First-principles data

| Crystal | Symmetry | Case | measured | Method | Remark | Result |
|---|---|---|---|---|---|---|
| Ta2HfMgN4 (101) | Pmma, #51 | - | - | r²SCAN | - | surface energy 2.41 J/m² |
| MoTa2O7 | P4/mmm, #123 | - | - | r2SCAN+U+rVV10 | - | magnetic moment 0.00 μB per atom |
| Pd3CoY4Sb4 | P-43m, #215 | - | - | r2SCAN+rVV10 | - | largest atomic moment 1.29 μB; magnetisation 0.00 T; size of the spin polarisation at Fermi level 0.00 %; lead of parallel spins over the best other order -11 meV per magnetic atom |
| TaSn2Tl2O5 | Cmmm, #65 | - | - | r²SCAN | - | density 7.18 g/cm³ |
| MgGaAl2ZrN5 | R3m | - | - | r²SCAN | - | shear modulus 108 GPa; Young's modulus 273 GPa |
| MoMgLiN3 | Cc, #9 | - | - | r²SCAN | - | bulk modulus 88 GPa |
| Co2Bi2O5 | I-4, #82 | - | - | r2SCAN+U+rVV10 | - | density 7.47 g/cm³; energy above competing phases 132 meV/atom |
| Tc9Sr7O27 | P-31m, #162 | double counting: following, bands: pbesol, kelvin: 600 | - | PBEsol+DMFT at 600 K, paramagnetic | - | paramagnet's gap by DMFT 0.0 eV; lasting local moment by DMFT 1.88 μB; instantaneous local moment by DMFT 2.38 μB |
| Fe3LaBaO7 | P2_1, #4 | - | - | r2SCAN+U | - | bulk modulus 94 GPa |
| SiO4S | Pmc2_1, #26 | - | - | r2SCAN+rVV10 | - | magnetic moment 0.00 μB per atom |
| B20 NiSi | P213 | - | - | r²SCAN | - | magnetic moment 0.00 μB per atom |
| boron sulfide (B2S3) | R3, #146 | (11-20)-oriented surface | - | r²SCAN | - | surface energy 0.07 J/m² |
| NiFe2 (102) | I4/mmm, #139 | - | - | r²SCAN | - | surface energy 2.52 J/m² |
| Rb3AsTeS3 | Pnma | (011) surface | - | r²SCAN | - | ionization energy 4.64 eV |
| OsScPb2O6 | C2/m, #12 | - | - | r²SCAN | - | magnetic moment 0.00 μB per atom |
| VMgSiO4 | Imma, #74 | - | - | r2SCAN+U | - | bulk modulus 179 GPa |
| CaAgTe2 | P63/mmc | - | - | r²SCAN | - | density 5.58 g/cm³; energy above competing phases 249 meV/atom; cohesive energy 3.13 eV/atom; states at Fermi level 0.04 per eV per atom |
| SrNaCsSi4 | P2_13, #198 | - | - | r²SCAN | - | volume 29.6 Å³ per atom |
| Mn2Mg3H16 | P-4, #81 | - | - | r²SCAN | - | volume 7.3 Å³ per atom |
| spinel Cu2GeO4 | - | - | ordered moment = 0.89 μB (for Cu, 2 K, neutron powder diffraction) | r²SCAN | - | largest atomic moment 0.67 μB; magnetisation 0.00 T; lead of parallel spins over the best other order -22.5 meV per magnetic atom |
| YbDy | P-6m2, #187 | - | - | r²SCAN | 4f moments left out | largest atomic moment 0.27 μB; magnetisation 0.00 T; size of the spin polarisation at Fermi level 0.00 %; lead of parallel spins over the best other order -14.1 meV per magnetic atom |
| oP10-iron tetraboride (101) | - | - | - | r²SCAN | - | surface energy 1.81 J/m² |
| RhCa2Si | Pmc2_1, #26 | - | - | r²SCAN | - | magnetic moment 0.00 μB per atom |
| Nb2MgSi | Cmcm, #63 | - | - | r²SCAN | - | magnetic moment 0.00 μB per atom |